First-principles data

tetragonal AlInHgTe$_4$ (I$\bar{4}$), +2.4% uniaxial strain along [110], other dimensions held by PBE+D3 => computed E$_g$ 1.09 eV
Tl3AsSe3 (R3m) by WC => computed E$_g$ 0.25 eV [measured: band gap = 1.3 eV]
beta-trisilicon tetranitride, +0.8% biaxial strain in the (0001) plane by PBEsol => unit-cell parameter a 7.688 Å, unit-cell parameter c 2.902 Å, calculated density 3.137 g/cm3, average distance from each atom to its closest neighbor 1.744 Å, shortest N–neighbor distance in the first coordination shell 1.744 Å, longest N bond length in the first coordination shell 1.751 Å [measured: unstrained Si3N4 (P63/m): a = 7.607, c = 2.911 Å; unstrained Si3N4 (β, P63/m): density = 3.21 g/cm³ (X-ray)]
orthorhombic Cr$_3$LiO$_8$ (Pnnm), +1% uniaxial strain along [001] by r2SCAN (remark: not the ground state) => maximum spin magnetic moment on a single atom 2.304 Bohr magnetons, E$_{strain}$ 0.652 meV atom⁻¹, stress along the uniaxial loading direction (positive for tension) 1.811 GPa
Ga4AsBi3 (Amm2), on the lattice of Ga4AsSb3 by PBE => density of states within about 0.2 eV of the Fermi energy 0.098 states/eV per atom
LuYZrTa (Pmm2), at 8 GPa by r2SCAN => volume 22.5 Å³/atom
trigonal NbSiC$_2$ (P3m1) by r2SCAN => volume 12.3 Å³/atom
orthorhombic ZnMg$_3$O$_4$ (Cmmm), -2.4% uniaxial strain along [010] by PBEsol (remark: without LO-TO splitting) => ω$_{max}$(Γ) 562 1/cm
Ca3In (Fm-3m), +0.75% biaxial strain in the (111) plane by PBEsol => density of states within about 0.2 eV of the Fermi energy 0.688 states/eV per atom, average Fermi velocity 4.153 10⁵ m/s, E$_{strain}$ 0.778 meV atom⁻¹, ⟨σ$_∥$⟩ (tension positive) 0.504 GPa
trigonal Al$_2$AsSb (P3m1) by PET-MAD-S 1.6 (machine-learned potential) (remark: without LO-TO splitting) => ω$_{max}$(Γ) 351 1/cm
GeSi2N4 (Pm), +1.2% biaxial strain in the (100) plane by PBE0@PBE => computed smallest direct gap 5.763 eV
tetragonal InCuSi (I4mm) by rev-vdW-DF2 => unit-cell parameter a 2.983 Å, unit-cell parameter c 11.72 Å, calculated density 6.573 g/cm3, average distance from each atom to its closest neighbor 2.664 Å
monoclinic AlBN$_2$ (Cm) by PBEsol => total (electronic + ionic) dielectric constant 9.6
cubic SnTiPb$_2$O$_6$ (Fm$\bar{3}$m), -1% uniaxial strain along [110] by PBE (remark: doubtful) => hole effective mass (harmonic mean over directions) 0.832 m0
trigonal Sn$_6$CoAu$_5$ (P$\bar{3}$m1) by SevenNet-0 (machine-learned potential) => volume 22.6 Å³/atom
pyrite-type magnesium ditelluride (Pa$\bar{3}$), +1.5% biaxial strain in the (111) plane by HSE06@PBE => computed E$_g$ 1.82 eV
tetragonal Mn$_3$Fe$_{13}$ (P4/mmm) by MACE-MPA-0 (machine-learned potential) => volume 11.5 Å³/atom
cubic Al$_4$ZnMgO$_8$ (F$\bar{4}$3m), +1.5% biaxial strain in the (111) plane, other dimensions held by CHGNet 0.3.0 (machine-learned potential) => E$_{strain}$ 5.418 meV atom⁻¹, ⟨σ$_∥$⟩ (tension positive) 5.675 GPa
cubic SnZr$_3$ (Fm$\bar{3}$m) by PET-OMat-S (machine-learned potential) => ΔE$_f$ -0.22 eV per atom
tetragonal Au$_2$NaKRb$_4$O$_2$ (P4/mmm), -1.5% biaxial strain in the (001) plane by HSE03 => computed smallest direct gap 1.174 eV
trigonal AlScSb$_2$ (P3m1) by LDA => volume 31.1 Å³/atom
zhangpeishanite (BaFCl), +1.6% biaxial strain in the (001) plane by r2SCAN => computed smallest direct gap 6.066 eV
Zn2PbAs (Pm) by PBE => ΔE$_f$ 0.11 eV per atom
tetragonal Ni$_2$Fe$_3$ (I4/mmm) by LDA (VWN) => density of states within about 0.2 eV of the Fermi energy 1.565 states/eV per atom, spin polarization near the Fermi level -67.53 %, maximum spin magnetic moment on a single atom 2.643 Bohr magnetons [measured: Fe0.6Ni0.4 (alloy, Fm-3m): ordered moment = 2.44 μB (polycrystal, for Fe, 298 K, disordered, neutron scattering)]